intermetallic NdLaCo10 [Pmmm], (100) biaxial strain, ε = -0.5% / DFT-PBE / lattice constant a 3.991 Å / lattice constant b 4.937 Å / lattice constant c 8.637 Å / density 8.514 g/cm³ / mean distance to the nearest neighbour 2.509 Å / shortest distance from La to its first shell of neighbours 2.887 Å
KGaF4 [I-4m2] / DFT-PBE / volume 17.3 Å³ per atom; vs measured: KGaF4 (Pnma): volume = 14.56 Å³/atom (diffraction)
TaNbC2 (tantalum niobium carbide) [R-3m], uniaxial strain ∥ [1-100]: -0.75% / DFT-PBEsol / lattice constant a 3.126 Å / lattice constant c 15.45 Å / density 11.30 g/cm³ / mean distance to the nearest neighbour 2.212 Å / shortest distance from Nb to its first shell of neighbours 2.225 Å / longest distance from Nb to its first shell of neighbours 2.232 Å
WMo2VTe8 (tungsten molybdenum vanadium telluride) [Pm], (001) in-plane biaxial strain of +2.4%, no out-of-plane cell relaxation / r²SCAN+rVV10 / density of states within about 0.4 eV of the Fermi level 0.397 states/eV per atom / energy relative to the unstrained cell 14.37 meV/atom / mean in-plane stress, positive in tension 3.704 GPa
RuNiGeSi [Pmn2_1], uniaxial strain ∥ [100]: -2% / DFT-r2SCAN / volume 13.3 Å³ per atom
intermetallic Fe5Pt2Ni3 [P4/mmm], (001) biaxial strain, ε = +1% / PET-OMat-S (machine-learned potential) / energy relative to the unstrained cell 2.007 meV/atom / mean in-plane stress, positive in tension 2.587 GPa
H2MnFeO4 [Pmc2_1], uniaxial strain ∥ [010]: -1.5% / DFT-r2SCAN / magnetic moment 0.12 μB per atom
Cu3In2ScO6 (copper indium scandium oxide) [P-3m1] / DFT-PBEsol / volume 13.3 Å³ per atom